First-principles data

InGeSbTe4 in I-4m2 / DFT-PBEsol / lattice constant a: 5.986 Å / lattice constant c: 11.76 Å / density: 6.459 g/cm³ / mean distance to the nearest neighbour: 2.953 Å; vs measured: InGeSbTe4 (trigonal): density = 6.4722 g/cm³ (X-ray density from lattice parameters)
CdAu2Y in Fm-3m / WC / density of states within about 0.2 eV of the Fermi level: 0.531 states/eV per atom / mean Fermi velocity: 7.307 10⁵ m/s
GaAl2As3 in Imm2, at 1.5 GPa / DFT-PBEsol / hole mass (harmonic mean over directions): 0.193 m_e
TiSiC2 in P63mc / DFT-PBE / lattice constant a: 3.193 Å / lattice constant c: 10.72 Å / density: 3.507 g/cm³ / mean distance to the nearest neighbour: 1.940 Å / shortest distance from Si to its first shell of neighbours: 1.912 Å / longest distance from Si to its first shell of neighbours: 1.931 Å
TiSr2GeO6 in Fm-3m / DFT-r2SCAN / volume: 11.4 Å³ per atom
yttrium orthoaluminate in C2/m / MACE-MPA-0+D3(BJ) (machine-learned potential) (remark: without LO-TO splitting) / highest zone-center phonon: 712 cm⁻¹
Cs6CoZnCl10 in I-42m / DFT-PBEsol / formation energy: -1.70 eV per atom
Tl2Ni3S2 in R-3m, (10-10) in-plane biaxial strain of +3% / PET-OMAD-S (machine-learned potential) / volume: 17.1 Å³ per atom
Ti3VSi4 in Pmmm, +2.4% uniaxial strain along [100], other dimensions held / DFT-PBE / density of states within about 0.2 eV of the Fermi level: 0.661 states/eV per atom
ReTiSe4 in P-6m2 / PBE+D3(BJ) / formation energy: -0.57 eV per atom
FePd2Co in P4/mmm / DFT-PBEsol / density of states at the Fermi level: 0.952 states/eV per atom / mean Fermi velocity: 2.978 10⁵ m/s / spin polarisation near the Fermi level: -69.67 % / largest spin moment on one atom: 3.079 μB
ZrSSe in P3m1, -1.2% uniaxial strain parallel to [11-20] / optB88-vdW / energy relative to the unstrained cell: 1.301 meV/atom / uniaxial stress, positive in tension: -1.446 GPa
Sb in Pm-3m / DFT-PBE (remark: doubtful) / density of states within about 0.2 eV of the Fermi level: 0.508 states/eV per atom
cadmium phosphide in Pn-3m / PBE+D3 / volume: 24.0 Å³ per atom; vs measured: volume = 22.25 Å³/atom (diffraction)
CuWMoAl in F-43m / EAM (force field) / volume: 15.7 Å³ per atom
ordered Mg0.5Zn0.5Cl2 in P-4m2, +2% uniaxial strain parallel to [110] / HSE06@PBE / calculated band gap: 5.60 eV